Calculated properties

crystal	symmetry	system	method	remark	result	measured
Y4GaN5	R3m	-	PET-MAD-S 1.6 (machine-learned potential)	-	Hill shear modulus 34.89 GPa; Young's modulus E in the Hill approximation 95.32 GPa; c11 174.0 GPa; c12 93.36 GPa; c13 79.63 GPa; c33 216.5 GPa	-
MgScSe2I	I-4m2	-	GW (G0W0 from PBE)	-	calculated direct band gap 3.243 eV	-
GeSi2C3	I-4m2	lattice parameters set to PbSi2C3 values	PET-OMat-S (machine-learned potential)	-	c44 148.9 GPa	-
SnS2	Fd-3m	uniaxial strain ε = +1% along [110]	r2SCAN	-	ε(0) 12.6	unstrained SnS2 (P-3m1): static permittivity = 17.8 (in the basal plane, infrared reflectivity)
CoPt3Ni2Si3	P3m1	-	PBE	-	calculated band-gap energy 0.00 eV	-
Pt4S5Te2Se	-	freestanding sheet, lattice parameters set to Sn4S5Te2Se values	PBEsol	doubtful	valence band maximum below the vacuum level 5.30 eV	-
Pb2SnTiO6	P4/mmm	-	LDA	-	mean atomic volume 12.6 Å³ per atom	-
BaB2S4	Cc	+1.2% biaxial strain in the (100) plane	HSE06@PBE	-	calculated band-gap energy 3.64 eV	-
Li3PO4	Pnma	-1% biaxial strain in the (001) plane	PBEsol	-	a-axis lattice constant 10.37 Å; length of lattice vector b 6.043 Å; c 4.955 Å; density 2.477 g/cm3; average nearest-neighbor distance 1.687 Å; minimum first-shell distance around O 1.547 Å	Li3PO4 (Pnma): a = 10.461, b = 6.111, c = 4.921 Å (diffraction, on the paper's own axes); unstrained Li3PO4 (orthorhombic (S1_2), Pnma): density = 2.45 g/cm³
ZrWTe8	P422	-	PET-OMat-S (machine-learned potential)	-	lowest q = 0 optical phonon frequency ν_opt (minus sign if imaginary) 63.55 1/cm	-
Pb4S3Se	Cmmm	biaxial ε_∥ = +3%, (001) plane	PBEsol	-	calculated band-gap energy 0.19 eV	-
PbSnSSe	P4/mmm	uniaxial strain ε = -1% along [110]	PET-OMat-S (machine-learned potential)	without LO-TO splitting	highest phonon wavenumber at q = 0 (without LO–TO splitting) 94 1/cm	-